{"formula": "ε-Bi2O3", "sg": "Pccn", "xc": "r²SCAN", "mean atomic volume [Å³ per atom]": 18.2, "experimental value": "volume 17.62 Å³/atom (293 K, diffraction)"}
{"formula": "Nb13N16", "sg": "Pm-3n", "xc": "a learned potential, on slabs that it relaxed and DFT didn't", "⟨γ⟩_Wulff (MLIP-relaxed slabs, not DFT-relaxed) [J m⁻²]": 1.88, "percentage area of the dominant form in the equilibrium habit, from slabs optimised with a machine-learned interatomic potential and not DFT [%]": 81, "equilibrium morphology flatness from MLFF-optimised slabs without DFT re-optimisation": 1, "equilibrium crystal shape (ECS) elongation from MLFF-relaxed slabs without DFT relaxation": 1, "sphericity Ψ of the Wulff construction from slabs optimized with a machine-learned interatomic potential and not with DFT": 0.85}
{"formula": "thallium tantalum fluoride (TlTaF8)", "sg": "P-1", "case": "(010) face", "xc": "r2SCAN+rVV10", "remark": "the crystal distorts in a learned potential", "ionization energy (IE) calculated with a semilocal XC functional [eV]": 10.41, "electron affinity (semilocal DFT) [eV]": 7.22}
{"formula": "lanthanum silicide (La5Si4)", "sg": "P6/mmm", "xc": "r²SCAN", "net magnetic moment μ [μ_B/atom]": 0.10}
{"formula": "hafnium titanium nitride (HfTi2N3)", "sg": "Pnma", "case": "(010) face", "xc": "r²SCAN", "surface energy σ [J m⁻²]": 1.48}
{"formula": "rubidium copper antimonide (Rb2CuSb)", "sg": "Cmcm", "xc": "r²SCAN", "mass per unit volume [g cm⁻³]": 4.07, "E_hull (compound itself excluded from the hull) [meV/atom]": 17, "cohesion energy [eV/atom]": 2.37}
{"formula": "Ag2CdSiS4", "sg": "I-4", "xc": "HSE06", "theoretical direct gap E_g^dir [eV]": 2.68, "theoretical E_g (with SOC) [eV]": 2.36, "experimental value": "Ag2CdSiS4 (Pmn21): band gap 2.56 eV (powder, diffuse reflectance)"}
{"formula": "BaSnO3", "sg": "P63/mmc", "xc": "r²SCAN", "mass per unit volume [g cm⁻³]": 6.88, "cohesion energy [eV/atom]": 5.20, "experimental value": "BaSnO3 (cubic, Pm-3m): density 7.24 g/cm³ (298 K)"}
{"formula": "Cr2O2(TeO3)", "sg": "P-1", "xc": "HSE06", "theoretical VBM–CBM gap [eV]": 2.98}
{"formula": "intermetallic Mn5Ga3", "sg": "Cmmm", "xc": "r²SCAN", "net magnetic moment μ [μ_B/atom]": 0.00}
{"formula": "calcium copper magnesium nitride (Ca3Cu4MgN4)", "sg": "P-4m2", "xc": "the study of doping limits (r2SCAN, against HSE06's band edges)", "p-type doping limit above the VBM [eV]": 0.21, "depth of the n-type pinning level below the bottom of the conduction band [eV]": -0.75}
{"formula": "AsO2", "sg": "Pnma", "xc": "r2SCAN+rVV10", "mass per unit volume [g cm⁻³]": 4.42, "E_hull (compound itself excluded from the hull) [meV/atom]": -6, "cohesion energy [eV/atom]": 4.20}
{"formula": "PrNiGe2", "sg": "Cmcm", "case": "(131) surface", "xc": "RPBE", "E_ad of C using RPBE [eV]": 3.12}
{"formula": "rubidium zirconium telluride (RbZr3Te2)", "sg": "P4/nmm", "xc": "rev-vdW-DF2", "mean atomic volume [Å³ per atom]": 34.9}
{"formula": "Bi7AlSi8O28", "sg": "C2", "xc": "B3LYP", "E_f [eV/atom]": -2.29}
{"formula": "niobium platinum boride (NbPt7B)", "sg": "P4/mcc", "case": "face: (0 0 1)", "xc": "r2SCAN+rVV10", "γ_(001) for the most stable termination [J m⁻²]": 1.25, "(001) work function for the energetically most favorable termination [eV]": 5.47}
{"formula": "MgTe2O5", "sg": "Pbcn", "xc": "r2SCAN+rVV10", "shear modulus [GPa]": 42, "modulus of elasticity [GPa]": 104}
{"formula": "Ta29AsN50", "sg": "Cm", "xc": "r²SCAN", "bulk modulus B [GPa]": 241}
{"formula": "Ti19V4O48", "sg": "C2/m", "xc": "r2SCAN+U", "bulk modulus B [GPa]": 199}
{"formula": "Mg12Be12Al3Si22P47", "sg": "P1", "case": "no spin", "xc": "LAK", "theoretical VBM–CBM gap [eV]": 0.72}
{"formula": "Pd6B", "sg": "C2/c", "case": "(001) surface", "xc": "r2SCAN+rVV10", "surface energy σ [J m⁻²]": 1.76}
{"formula": "molybdenum arsenide (Mo10As7)", "sg": "Pm", "case": "(101) face", "xc": "r²SCAN", "surface energy σ [J m⁻²]": 0.99}
{"formula": "calcium rhodium palladium silicide (CaRhPdSi)", "sg": "Cmcm", "xc": "r²SCAN", "net magnetic moment μ [μ_B/atom]": 0.00}
{"formula": "sodium tantalum niobium telluride (Na2TaNbTe4)", "sg": "P-6m2", "case": "(0001) face", "xc": "r2SCAN+rVV10", "remark": "may be polar", "surface energy σ [J m⁻²]": 0.65}
{"formula": "Rb4La4Ta6ReSbO28", "sg": "P1", "xc": "r2SCANh", "theoretical E_g (with SOC) [eV]": 1.24, "E_hull (compound itself excluded from the hull) [meV/atom]": 50}
{"formula": "AcI3", "sg": "P-6", "case": "(10-10) surface", "xc": "r2SCAN+rVV10", "surface energy σ [J m⁻²]": 0.09}
{"formula": "Sr2Th3Si3C(30-31) slab", "sg": "P63/mcm", "xc": "r²SCAN", "surface energy σ [J m⁻²]": 1.03}
{"formula": "magnesium zirconium carbide (Mg6Zr2C)", "sg": "P-3m1", "xc": "r²SCAN", "mean atomic volume [Å³ per atom]": 21.2}
{"formula": "Sn3XeO40H88Cl24", "sg": "P-1", "xc": "r2SCAN+rVV10", "mass per unit volume [g cm⁻³]": 1.97, "E_hull (compound itself excluded from the hull) [meV/atom]": 24, "cohesion energy [eV/atom]": 3.35}
{"formula": "Ba2IrO5", "sg": "Pnma", "xc": "r²SCAN", "bulk modulus B [GPa]": 90}
{"formula": "ScHf5N3", "sg": "C2/m", "case": "(310) surface", "xc": "r²SCAN", "work function Φ [eV]": 3.17}
{"formula": "cadmium tin oxide (CdSn2O5)", "sg": "Cmcm", "xc": "HSE06", "E_f [eV/atom]": -1.47}